First-principles data

BaYAuTe3 (P2_1/m) by DFT-PBEsol => G_VRH 17.34 GPa, VRH Young's modulus 45.02 GPa, ν (Hill average) 0.298, vL (polycrystal) 2.927 km s⁻¹, polycrystalline transverse sound velocity 1.569 km s⁻¹
CaMg2SeS2 (Immm) by DFT-PBEsol => vL (polycrystal) 6.218 km s⁻¹, polycrystalline transverse sound velocity 3.672 km s⁻¹, elastic Debye temperature θD 445.1 K
NiPt2Au9 (C2/m), -1.5% equibiaxial strain in (001) by DFT-r2SCAN => mean atomic volume 16 Å³/atom
Ca2FeCo3Si4 (C222) by PET-OMat-S (machine-learned potential) => polycrystalline transverse sound velocity 4.014 km s⁻¹, elastic Debye temperature θD 534.4 K
ScZr3Ga2 (P-4m2) by vdW-DF-C09 (remark: doubtful: it includes the strain energy of another functional's geometry) => E_form -0.4 eV/atom
Ag8TeSe3 (P1) by PET-OMAD-S+D3(BJ) (machine-learned potential) (remark: doubtful: it relaxed to a cell whose proportions differ from the given one's by over 8%) => E_form 0.0 eV/atom
HgZn2SSe2 (P3m1) by r2SCAN+D3(BJ)+SOC => hole eff. mass (directional harmonic avg.) 0.185 mₑ
AgCoIn2Bi2 (F222) by PET-OMat-S (machine-learned potential) => lowest optical phonon frequency at Γ (imaginary shown as negative) 24.62 cm-1
Zr5VC2N4 (P-6m2) by DFT-PBEsol => E_form -1.3 eV/atom
Sn4Ge3Pb2Si (R3m) by DFT-HSE06 (remark: doubtful: the cell and its end members may not have kept one structure) => mixing energy relative to Sn4Ge3Si3 and Sn4Ge3Pb3 in the R3m structure 57.47 meV per atom
RuAgZn2 (Fm-3m) by DFT-PBEsol => bulk modulus B0 165 GPa
α-Ti by WC => mean atomic volume 17 Å³/atom; vs experiment: volume = 17.66 Å³/atom (diffraction)